DFT results

| compound | space group | system | functional | remark | result | lab value |
|---|---|---|---|---|---|---|
| MgO | - | - | DFT-r2SCAN | - | volume per atom 9.3 Å³ per atom | volume 9.28 Å³/atom (77 K, diffraction) |
| Ra3Sb2O8 | R-3m | (0001) facet | DFT-r2SCAN | - | ionization potential 4.88 eV | - |
| Pb3TeO6 | C2/c | (100) facet | r2SCAN+rVV10 | may be polar | surface energy γ 1.03 J/m² | - |
| HfIn2S3 | P21/m | (100) facet | DFT-r2SCAN | - | surface energy γ 0.11 J/m² | - |
| FeLi3O3 | Pnma | (100) facet | r2SCAN+U | - | surface energy γ 1.05 J/m² | - |
| SnCoLu | Pnma | (101) facet | RPBE | - | adsorption energy of atomic nitrogen at the GGA-RPBE level -0.79 eV | - |
| Pd2BaGeAs | I4mm | - | DFT-r2SCAN | - | ΔHf -0.77 eV atom⁻¹ | - |
| tetragonal SiS2 | - | substitutional Ni on the Si site | the study of a defect (r2SCAN, against HSE06's band edges) | - | E_form (mid-gap Fermi level, growth conditions favoring the defect) 1.42 eV | - |